HSE06 run on AsIn₃Sb₂ in Cm, No. 8 finished: calculated E_g = 0.0 eV
LDA run on Hg₄Se₄TeZn in Imm2, No. 44 (remark: doubtful: it includes the strain energy of another functional's geometry) finished: ΔH_f = -0.2 eV per atom
PBEsol run on brookite O₂Ti in Pbca, No. 61, +1.5% biaxial strain parallel to (001) finished: mean atomic volume = 11 Å³ per atom [lab value: unstrained O2Ti (Pbca): volume 10.72 Å³/atom (diffraction)]
rVV10 run on intermetallic FePt₂Ni in Pmmm, No. 47 finished: mean atomic volume = 14 Å³ per atom
SevenNet-0+D3(BJ) (machine-learned potential) run on Rb4HfTe4 in I-42m finished: mean atomic volume = 54 Å³ per atom
PBEsol+DMFT run on AgFeSnSe₄ (silver iron tin selenide) in Imma, No. 74, +1% biaxial strain parallel to (001) finished: largest long-lived d-shell local moment in the paramagnetic state = 1.010 μ_B, largest instantaneous d-shell magnetic moment = 1.795 μ_B, effective mass enhancement = 1.985
PET-MAD-S 1.6 (machine-learned potential) run on ordered Sn₀.₅Si₆.₅Pb in P4̄2m, No. 111, -1.2% biaxial strain parallel to (001) finished: mean atomic volume = 23 Å³ per atom
r2SCAN run on intermetallic Sc₅Sn₄ in C2/m, No. 12 finished: Debye temperature (elastic) = 314.0 K
SevenNet-0 (machine-learned potential) run on Rb2PdPtO4 in Amm2 finished: G_Hill = 11.44 GPa, E_Hill = 30.36 GPa, ν (Hill average) = 0.327, longitudinal wave speed c_L in a polycrystal = 3.004 km/s, aggregate shear-wave velocity V_S = 1.523 km/s, Debye temperature (elastic) = 179.8 K
PET-OMat-S (machine-learned potential) run on W2MoCrN4 in P-62m finished: ΔH_f = -0.4 eV per atom
SG4 run on C₇H₅Br₂NO₂ in P1̄, No. 2, -3% [001] uniaxial strain finished: calculated E_g (direct) = 2.714 eV
PET-OMAD-S (machine-learned potential) run on CdScPS in R3m finished: ΔH_f = -0.8 eV per atom
r2SCAN run on Mn₄NbPtC₂ (manganese niobium platinum carbide) in Immm, No. 71 (remark: doubtful: it includes the strain energy of another functional's geometry) finished: ΔH_f = 0.0 eV per atom
r2SCAN run on LaFeO₃ (lanthanum iron oxide) in Imma, No. 74 finished: mean atomic volume = 12 Å³ per atom [lab value: LaFeO3 (Pnma): volume 12.10 Å³/atom (50 K, diffraction)]
HSE06 run on Ga4NPAs2 in P3m1 finished: N(E) within ~0.2 eV of E_F = 0.039 states/eV per atom
r2SCAN run on CsCdSb (cesium cadmium antimonide) in P6₃mc, No. 186 finished: calculated E_g = 0.2 eV